Calculated properties

r2SCAN-L run on CaRhN (P42/mmc) finished: index of refraction at 193 nm = 1.523, extinction coefficient κ (λ = 193 nm) = 1.266
DFT-PBEsol run on cubic Cs2KTiF6 (Fm-3m), biaxially strained by -0.75% in the (111) plane finished: spin polarization around the Fermi energy = 100 %, maximum local spin moment = 0.799 μ_B, half-trace of the in-plane stress tensor (compression negative) = -0.283 GPa
rev-vdW-DF2 run on monoclinic Zr3S3Se2Te (Cm), biaxially strained by -4.5% in the (001) plane finished: D(E) averaged from about 0.2 eV below to about 0.2 eV above EF = 0.182 states/eV per atom, energy difference ΔE with respect to the unstrained lattice = 38.44 meV atom⁻¹, half-trace of the in-plane stress tensor (compression negative) = -5.920 GPa
DFT-r2SCAN run on monoclinic Sr3N2 (tristrontium dinitride) (C2/m), uniaxially strained by -3% along [100] finished: electron effective mass = 0.27 m0
AK13 run on hexagonal WSe2 (tungsten(IV) selenide) (P-6m2) (remark: doubtful) finished: directionally averaged hole effective mass (harmonic mean) = 0.660 m0; vs experiment: WSe2 (monolayer, P63/mmc): hole mass 0.45 m_e (monolayer, temperature dependence of Shubnikov-de Haas oscillation amplitude)
TASK run on trigonal TiRu2MoN4 (P-3m1), cell parameters taken from CrRu2MoN4 finished: D(E) averaged from about 0.2 eV below to about 0.2 eV above EF = 0.708 states/eV per atom
rVV10 run on orthorhombic C3H5P3O8 (Cmc21) finished: calculated Eg (direct) = 4.863 eV
OFR2 run on tetragonal Ti3Ru2Ir (I4/mmm), I4/mmm ordering, 56% unlike pairs (remark: doubtful: it includes the strain energy of another functional's geometry) finished: energy per atom referenced to the P4/mmm atomic arrangement = -3.444 meV atom⁻¹